Computed values

* InAcOS<sub>2</sub> (P4/nmm, no. 129): RS-DDH calculated electronic band gap 2.75 eV
* C<sub>2</sub>H<sub>12</sub>B<sub>2</sub>N<sub>2</sub> (P2<sub>1</sub>/c, no. 14): r2SCAN+rVV10 V/N 7.1 A^3/atom; vs lab value: volume = 7.55 Å³/atom (100 K, diffraction)
* Sn<sub>2</sub>LaKO<sub>6</sub> (P4/mmm, no. 123): WC calculated min. direct gap 1.929 eV
* SrO (strontium monoxide) (P6<sub>3</sub>/mmc, no. 194), biaxial ε<sub>∥</sub> = -1%, (11-20) plane: PET-OMat-S+D3(BJ) (machine-learned potential) energy difference ΔE with respect to the unstrained lattice 2.119 meV/atom, mean biaxial stress (tension positive) -1.985 GPa
* NbHf<sub>2</sub>B<sub>6</sub> (P6/mmm, no. 191): r2SCAN-L V/N 9.7 A^3/atom
* Ni<sub>4</sub>Zr<sub>3</sub> (I4/mmm, no. 139): GGA-PBEsol V/N 15.1 A^3/atom
* V<sub>2</sub>Nb<sub>2</sub>S<sub>5</sub>Se<sub>3</sub> (P3m1, no. 156), at 3 GPa: r2SCAN+D3(BJ) DOS within ~0.4 eV of E<sub>F</sub> 0.540 states/eV per atom, electron spin polarization in an energy window around E<sub>F</sub> 45.83 %, largest atomic spin magnetic moment 1.277 μB
* BaSnO<sub>3</sub> (barium metastannate) (R-3, no. 148): DFT-LDA V/N 15.6 A^3/atom; vs lab value: BaSnO3 (Pm-3m): volume = 13.87 Å³/atom (diffraction)
* PbGe<sub>11</sub>Si<sub>2</sub> (R3m, no. 160): PET-OMat-S (machine-learned potential) elastic stiffness c44 30.84 GPa, Voigt-Reuss-Hill Poisson ratio ν<sub>VRH</sub> 0.241, longitudinal sound velocity v<sub>l</sub> (polycrystalline) 4.410 km/s, transverse sound velocity v<sub>t</sub> of the polycrystalline aggregate 2.576 km/s, Debye temperature derived from elastic moduli 292.7 K
* TiZr<sub>2</sub>S<sub>3</sub>Se<sub>3</sub> (R3, no. 146), uniaxially strained by -1% along [11-20]: HSE06+D3 calculated min. direct gap 1.433 eV, energy difference ΔE with respect to the unstrained lattice 0.994 meV/atom, stress along the uniaxial loading direction (positive for tension) -1.210 GPa
* Zr3Ni4Ge2Si2 (Immm): PET-OMat-S (machine-learned potential) V/N 14.8 A^3/atom
* Ga<sub>2</sub>BiScO<sub>6</sub> (P-3, no. 147): MACE-MPA-0 (machine-learned potential) elastic stiffness c44 93.68 GPa, Voigt-Reuss-Hill Poisson ratio ν<sub>VRH</sub> 0.315, longitudinal sound velocity v<sub>l</sub> (polycrystalline) 6.078 km/s, transverse sound velocity v<sub>t</sub> of the polycrystalline aggregate 3.160 km/s, Debye temperature derived from elastic moduli 454.6 K